GGA-PBEsol gives zircon-type LuVO4 [I41/amd] a volume per atom of 12.7 A^3/atom. Experiment gives it a volume of 12.80 Å³/atom (298 K, diffraction).

PET-OMAD-S (machine-learned potential) predicts that AuCaP [F-43m] has a volume per atom of 21.4 A^3/atom. As measured, AuCaP (P63/mmc) has a volume of 20.47 Å³/atom (diffraction).

r²SCAN predicts that zinc-blende GaP [F-43m] (-0.5% biaxial strain in the (001) plane) has a volume per atom of 20.1 A^3/atom. When unstrained GaP (F-43m) is measured, the volume is 20.24 Å³/atom (diffraction).

rev-vdW-DF2 predicts that PdSiZr [F-43m] has a volume per atom of 18.9 A^3/atom.

GGA-PBE predicts that ordered Ba0.25Sr0.75Cl2 [Pm-3m] has a volume per atom of 30.6 A^3/atom.

GGA-PBE gives K2MgCl4 [I4/mmm] a volume per atom of 28.1 A^3/atom.

GGA-PBEsol predicts that CCdN2 [R-3m] has a volume per atom of 13.1 A^3/atom. As measured, CCdN2 (R-3m) has a volume of 13.10 Å³/atom (diffraction).

GGA-PBEsol gives sphalerite (SZn) (under uniaxial strain of -0.75% in the [111] direction) a volume per atom of 19.1 A^3/atom. In experiments on unstrained SZn (F-43m), the volume is 19.84 Å³/atom (diffraction).

PET-OMAD-S (machine-learned potential) gives GaInSe4Zn [I-4] a volume per atom of 24.8 A^3/atom.

LDA predicts that ordered AgIn0.5Ga0.5 [P4/mmm] has a volume per atom of 17.6 A^3/atom.

SCAN gives CsCl-type RuSi [Pm-3m] a volume per atom of 12.1 A^3/atom.

GGA-PBEsol predicts that CuIn [P4/nmm] has a volume per atom of 17.6 A^3/atom.

PET-OMat-S (machine-learned potential) gives cristobalite-type BAsO4 [I-4] a volume per atom of 12.0 A^3/atom. Experimentally, BAsO4 (I-4) has a volume of 11.26 Å³/atom (diffraction).

PET-OMat-S+D3(BJ) (machine-learned potential) gives alpha-quartz O2Si (ε_biax = +1% in the (0001) plane) a volume per atom of 12.9 A^3/atom. Experimentally, unstrained O2Si (P3221) has a volume of 13.03 Å³/atom (diffraction).

RPBE predicts that wurtzite BP [P63mc] (under uniaxial strain of +2% in the [0001] direction) has a volume per atom of 12.2 A^3/atom. Experimentally, unstrained BP (F-43m) has a volume of 11.77 Å³/atom (diffraction).

GGA-PBE gives C4Si3Ti [P-4m2] (ε_biax = +1% in the (001) plane) a volume per atom of 11.4 A^3/atom.

PET-OMat-S (machine-learned potential) gives rock salt NZr (ε_biax = -2.25% in the (001) plane) a volume per atom of 11.7 A^3/atom. Experiment gives unstrained NZr (Fm-3m) a volume of 11.99 Å³/atom (diffraction).

GGA-PBEsol predicts that HfAl2 [P6/mmm] has a volume per atom of 17.3 A^3/atom.

EAM (force field) predicts that PtCuAl3 [P3m1] has a volume per atom of 15.8 A^3/atom.

GGA-PBEsol gives RuCuNb2 [P4/mmm] a volume per atom of 15.1 A^3/atom.

LDA gives C2SiTi [P-4m2] (ε_biax = -2% in the (110) plane) a volume per atom of 11.2 A^3/atom.

PET-MAD-S 1.6 (machine-learned potential) predicts that RhRu5 [P-6m2] has a volume per atom of 13.5 A^3/atom.

optB88-vdW predicts that ordered AgBr0.75Cl0.25 [Pm-3m] has a volume per atom of 24.3 A^3/atom.

rev-vdW-DF2 predicts that 3R-Se2W has a volume per atom of 20.7 A^3/atom. When Se2W (P63/mmc) is measured, the volume is 20.26 Å³/atom (diffraction).